Simulation summary

Au₃K₃Sb₂ (No. 166) was studied in r2SCAN+rVV10, where its mean atomic volume equals 29 Å³/atom. As measured, it has a volume of 29.83 Å³/atom (diffraction). Within r2SCAN+rVV10, CuZnS2 (P-3m1) is found to have a mean atomic volume of 18 Å³/atom. Within HSE06, NiNa₂P₂ (No. 63) is found to have a calculated lowest direct bandgap of 1.25 eV. Within PBEsol, Be₂NaAs₂ (No. 139) is found to have a ΔHf of -0.3 eV atom⁻¹. CsCl-type MgEr was studied in PBEsol, at 300 K with vibrations, where its mean atomic volume at room temperature from the PBEsol functional with lattice vibrations equals 25.99 Å³/atom. In experiments on it, the volume is 26.49 Å³/atom (diffraction). Bi₂Cs₂O₅ (No. 123) was studied in r2SCAN, where its calculated electronic band gap equals 0.0 eV. SnZr₂B₂ (No. 166) was studied in PBEsol, at 300 K with vibrations, where its mean atomic volume at room temperature from the PBEsol functional with lattice vibrations equals 15.01 Å³/atom. SrIBrF (No. 12) was studied in HSE06, where its calculated lowest direct bandgap equals 2.86 eV. PdAsS (No. 198) (wavelength: 633, thickness: 10) was studied in PBEsol, from the optical spectrum, where its free-carrier plasma energy equals 3.14 eV. Mn₂CaAs₂ (No. 194) was studied in r2SCAN, where its largest site-resolved magnetic moment equals 4.00 μ_B, its magnetization equals 0.00 T and its energy of the lowest non-ferromagnetic order relative to the ferromagnetic state equals -342 meV per magnetic atom. CaI₂ (No. 164) was studied in DD-r2SCANH with spin-orbit coupling, where its difference between the lowest direct and fundamental band gaps (E_dir − Eg) in DD-r2SCANH equals 0.72 eV. PbCa₂F₆ (No. 71) was studied in HSE06, where its calculated electronic band gap equals 6.3 eV. Within r2SCAN, Li2MgHgSb2 (I-42d) is found to have an electron band mass of 0.25 m_e. Within r2SCAN+rVV10, Ca₂PI (No. 166) is found to have an electron DOS mass of 1.15 m_e, a smallest principal value of the conduction-band effective mass tensor of 0.45 m_e, an electron effective mass in the heaviest direction of 0.51 m_e, a vertical energy gap from the conduction band edge to the next band up of 1.45 eV, a hole density-of-states effective mass of 2.78 m_e and a lowest hole effective mass in any crystal direction of 1.67 m_e. Within r2SCAN, averaged at 300 K, ZnMgSi₂O₆ orthopyroxene is found to have an average effective mass of holes of 8.25 m_e. PdMg₃ (No. 194) was studied in r2SCAN, for the best-conducting or the mean polarisation, where its Epl of the lowest plasmon mode (best-conducting or average polarization) equals 12.32 eV. Within r2SCAN+rVV10, CaLiSi (No. 187) is found to have a ΔHf of -0.4 eV atom⁻¹. Within HSE06, CsBO₂ (No. 167) is found to have a calculated lowest direct bandgap of 5.63 eV. Within r2SCAN, SnBa₂Cs₂Se (No. 166) is found to have a net magnetization of 0.0 Bohr magnetons per atom. LiIn2AlF6 (Fm-3m) was studied in r2SCAN, where its ΔHf equals -2.9 eV atom⁻¹. Within RPBE, Pd₂CaAs₂ (No. 139) (compare: mixture) is found to have a RPBE equilibrium volume of 20.01 Å³/atom and a RPBE formation energy of -0.683 eV atom⁻¹. Within r2SCAN, srilankite Ti₂ZrO₆ is found to have a mean atomic volume of 11 Å³/atom. FeAgLi₂F₆ (No. 146) was studied in r2SCANh, where its mean atomic volume equals 11 Å³/atom. Within r2SCAN, of the electrons alone, at long wavelengths, KSbP2Se6 (P21) is found to have a birefringence δ of 0.107 and an optical refractive index of 2.598.